Simulation summary

LaAuZn2Sn in I4mm by WC (remark: without LO-TO splitting) -> ω_max(Γ) 200 1/cm
BaCaCdO3 in Cmcm by SevenNet-l3i5 (machine-learned potential) (remark: without LO-TO splitting) -> ω_max(Γ) 550 1/cm
ordered K0.5Na2.5H2F in Cm by DFT-PBEsol -> static k value 9.0
Ba2BN2Br in R-3m by PET-OMAD-S (machine-learned potential) -> formation energy from the elements -1.44 eV per atom
NbPt3S8 in P-3m1 by DFT (LDA) (remark: doubtful: it relaxed to a cell whose proportions differ from the given one's by over 8%) -> volume per atom 17.9 Å^3/atom
TiW in Cmm2 by DFT-r2SCAN -> volume per atom 16.2 Å^3/atom
Mo2CuAl5 in P4/mmm by EAM (force field) -> volume per atom 16.4 Å^3/atom
ScAl4Sb2P3 in P1 by DFT-r2SCAN -> compression modulus 68 GPa
Sc2AlN3 in C2/m by DFT-r2SCAN -> lowest Γ-point phonon frequency excluding acoustic modes (imaginary reported as negative) 88.66 1/cm
Ba2SrCa in P4mm by OFR2 -> formation energy from the elements 0.02 eV per atom
SnO2 in Ibam, at 6 GPa by DFT (LDA) -> volume per atom 12.4 Å^3/atom; vs experimental value: SnO2 (P42/mnm) at ambient pressure: volume = 11.97 Å³/atom (diffraction)
HfPt2Ga in P63/mmc, -0.75% biaxial strain in the (11-20) plane by DFT-r2SCAN -> volume per atom 16.9 Å^3/atom